At the MACE-MPA-0 (machine-learned potential) level, Ag substituting for Mg in CaMg2Co9 (C2/m) (1 in 6) shows a substitution energy E_sub of 0.90 eV.
According to HSE06, Ni_{As} in AsNbO4 (P-1) (sublattice concentration 1/6) has a cell spin magnetic moment of 3 μ_B and a largest local magnetic moment (spin contribution) of 1.718 μ_B.
At the PBEsol level, Va_{Sr} (q = 0) in Ba3SrPt3 (R-3) (28-atom simulation cell, with respect to the elemental phases) shows an energy of formation of 2.45 eV.
According to LDA, W_{In} in β-indium(II) selenide (sublattice concentration 1/16) (remark: doubtful: the moment doesn't fit the electron count, so bands are partly filled on this k-mesh) has a calculated widest gap in the density of states around EF of 0.259 eV and a calculated energy separation between the highest filled and lowest empty states of 0.000 eV. Experiment gives undoped InSe (P63/mmc) a band gap of 1.28 eV.
At the PBEsol level, Ni_{Co} (site 5 of 10) in Co5Cu2 (P3m1) (3.33% Ni doping) shows a density of states within about 0.4 eV of the Fermi energy of 0.857 states/eV per atom, a spin polarisation in the vicinity of the Fermi level of -50.95 %, a cell spin magnetic moment of 46.24 μ_B and a largest local magnetic moment (spin contribution) of 1.648 μ_B.
At the HSE06 level, Va_{In} (q = 0) in In3Al3PAs5 (R3) (24-atom simulation cell) (remark: doubtful: the moment doesn't fit the electron count, so bands are partly filled on this k-mesh) shows a calculated widest gap in the density of states around EF of 0.694 eV, a calculated energy separation between the highest filled and lowest empty states of 0.000 eV, a cell spin magnetic moment of 2 μ_B and a largest local magnetic moment (spin contribution) of 0.441 μ_B.
At the HSE06 level, V substituting for Mo (site 2 of 2) in NaMoO2 (P-1) (1 in 8) (remark: doubtful: the cell isn't fully relaxed) shows a density of states within about 0.4 eV of the Fermi energy of 0.090 states/eV per atom.
According to LDA, the (001) face of monoclinic caesium tin chloride (film 7.7 angstroms in thickness) has a calculated bandgap energy of 2.70 eV. In experiments on CsSnCl3 (P21/c), the optical gap is 3.33 eV (at room temperature, by UV-visible absorption spectroscopy, on a powder).
According to HSE06, Va_{Hf} (q = 0) in HfZrCS (P-3m1) (32-atom simulation cell, with respect to the elemental phases) (remark: doubtful: it includes the strain energy of another functional's geometry) has an energy of formation of 4.36 eV.
At the AM05 level, Va_{Ag} (q = 0) in Ca3Pd7Ag2 (C2/m) (36-atom simulation cell, with respect to the elemental phases) (remark: doubtful: it includes the strain energy of another functional's geometry) shows an energy of formation of 1.16 eV.
According to HSE06, Si_{i} (q = 0) in La6SiP2S3 (C2/m) (36-atom simulation cell) has a density of states within about 0.4 eV of the Fermi energy of 0.302 states/eV per atom.
At the r²SCAN level, Ti_{Co} (q = 0) in TiCrCo2 (P4/mmm) (32-atom simulation cell) (remark: doubtful) shows an average outward movement of the atoms coordinating the defect site of 0.071 Å and a displacement d_max of the most displaced host atom of 0.095 Å.
At the HSE06 level, the (110) face of In2GeSTe2 (I4mm) (film 5.9 angstroms in thickness) (remark: doubtful) shows a work function Φ of 4.04 eV.
At the r²SCAN level, Ag_{Rh} in Sc4Rh2CoZn (R-3m) (sublattice concentration 1/8) shows a cell parameter a of 4.557 Å, a lattice parameter c of 22.46 Å, an average distance from the impurity site to the 14 nearest atoms of 3.021 Å and a relative variation of the volume per atom of 1.332 %.
At the MACE-MPA-0 (machine-learned potential) level, Sn substituting for Al in AuAl (P-31m) (1 in 18) shows a substitution energy E_sub of 0.50 eV.
According to PBEsol+D3(BJ), the (110) face of BaAuO2 (C2/m) (film 14.7 angstroms in thickness) (remark: doubtful: it includes the strain energy of another functional's geometry) has a surface energy of 1.40 J/m2.
At the r²SCAN level, MnS (manganous sulfide) (I-4m2) shows a largest local magnetic moment (spin contribution) of 4.146 μ_B. In the lab, MnS (α, Fm-3m) shows an ordered moment of 5 μB (for Mn, 4.2 K).
At the r²SCAN level, Ga3AlP2Sb2 (P3m1) shows a formation energy from the elements of -0.29 eV/atom.
At the r²SCAN level, Cs3Ag3AsP (R3m) shows an atomic volume of 32.7 Å³ per atom.
At the PBEsol level, NiAu2CuSn2 (Immm) shows a bulk modulus B0 of 122 GPa.
According to BEEF-vdW, Rh_{Pt} (q = 0) in YRhPt (Imma) (36-atom simulation cell, with respect to the elemental phases) (remark: doubtful: it includes the strain energy of another functional's geometry) has an energy of formation of 0.39 eV.
According to PBEsol, the (11-20) face of Mn3Fe3Co (R3m) (film 3.6 angstroms in thickness) (remark: not the ground state; doubtful) has a work function Φ of 4.12 eV.
According to MACE-MPA-0 (machine-learned potential), Ta_{Sc} in ScNi2Al2 (P4/nmm) (sublattice concentration 1/8) has a substitution energy E_sub of 1.44 eV.
According to r²SCAN, the (100) face of BaCuCoF6 (C2) (film 11.2 angstroms in thickness) has a net spin moment of 0.44 μB per atom.